DFT results

| Crystal | Symmetry | System | Functional | Atomic volume [Å^3/atom] | experimental value |
|---|---|---|---|---|---|
| HfV3CN2 | Imm2 | - | PBEsol | 10.5 | - |
| Mg2CdZnSe4 | R3m | - | SevenNet-l3i5 (machine-learned potential) | 26.9 | - |
| Li5NbO5 | C2/m | - | CAM-B3LYP | 9.6 | - |
| ordered Ge0.5Si0.5O2 | Cmmm | under biaxial strain of +0.8% in the (010) plane | r2SCAN | 8.7 | - |
| calcium metatantalate | P4/mmm | - | PBEsol | 13.4 | CaTa2O6 (Pnma): volume 12.41 Å³/atom (diffraction) |
| ordered BeBr1.5I0.5 | Cm | - | rVV10 | 28.4 | - |
| BaTiNb2O8 | P-3m1 | -3% uniaxial strain along [11-20] | rev-vdW-DF2 | 17.2 | - |
| Pb3SnS4 | Amm2 | - | rVV10 | 26.6 | - |